With r2SCAN+D3(BJ), we obtain for rhombohedral vanadium tin selenide (VSn2Se6) (space group R-3) (remark: not the ground state; doubtful) a calculated E_g of 0.00 eV. With DFT-r2SCAN, we obtain for trigonal cobalt palladium silicide (CoPd2Si6) (space group P-3m1) (cell parameters taken from CoNi2Si6) a mean density of states in a window of roughly ±0.2 eV centred on E_F of 0.133 states/eV per atom. Calculations on hexagonal intermetallic WAl5 (space group P6322) with DFT-PBEsol yield a room-temperature resistivity of 11.4 μΩ-cm. With DFT-PBEsol, we obtain for MgIrNi2C (space group P4/mmm) a calculated E_g of 0.00 eV. Calculations on tetragonal Ga4NAs2Sb (space group I-42m) (under 0.5 GPa) with DFT (LDA) yield a lowest zone-center optical phonon frequency (negative if imaginary) of 78.28 1/cm. With DFT-PBEsol, we obtain for tetragonal intermetallic V2Mn3Al (space group P4/mmm) a calculated E_g of 0.00 eV. With r2SCAN-L, we obtain for Ir2CuNiAl4 (space group C222) a formation energy of -0.71 eV/atom. Calculations on HfMoGe (space group Pnma) (+0.5% uniaxial strain along [010]) with DFT-PBEsol yield a volume of 16.8 Å^3/atom. With DFT-HSE06, we obtain for triclinic ZnTlAlSe3Te (space group P1) (biaxial ε_∥ = -1%, (001) plane) a lattice constant a of 5.660 Å, a unit cell dimension b of 5.685 Å, a c lattice constant of 7.135 Å, a volumetric mass density of 5.654 g/cm³, an avg. NN distance r_NN of 2.487 Å and a shortest Se–X distance (X in the first shell) of 2.402 Å. With rVV10, we obtain for rhombohedral tin disulfide (space group R-3m) (cell parameters taken from ZrS2) (remark: without LO-TO splitting) an ω_max(Γ) of 322 1/cm. Measurements on unstrained SnS2 (P-3m1) find a highest zone-centre phonon of 339 cm⁻¹ (single crystal, room-temperature far-infrared reflectivity). Calculations on rhombohedral Ge3Si7 (space group R3m) (biaxial ε_∥ = -0.75%, (0001) plane) with DFT (LDA) yield a volume of 20.4 Å^3/atom. Calculations on YAgSSe (space group Cmm2) (+2.25% uniaxial strain along [010], other dimensions held) with DFT-r2SCAN (remark: without LO-TO splitting) yield an ω_max(Γ) of 296 1/cm. With r2SCAN0, we obtain for monoclinic yttrium scandium oxide (YSc3O8) (space group Cm) ((010) biaxial strain, ε_∥ = +1.6%, ε_⊥ = 0) a calculated direct gap E_g,dir of 6.515 eV. Calculations on hexagonal intermetallic BaAg2Sn3 (space group P6/mmm) with MACE-MPA-0 (machine-learned potential) yield a formation energy of -0.29 eV/atom. Calculations on tetragonal magnesium silver aluminum selenide (Mg2AgAlSe4) (space group I-42m) with DFT (LDA) yield a formation energy of -0.88 eV/atom. Calculations on Al5AsSb4 (space group R3m) (+2.25% shear strain between [0001] and [11-20]) with TASK yield a calculated direct gap E_g,dir of 1.600 eV.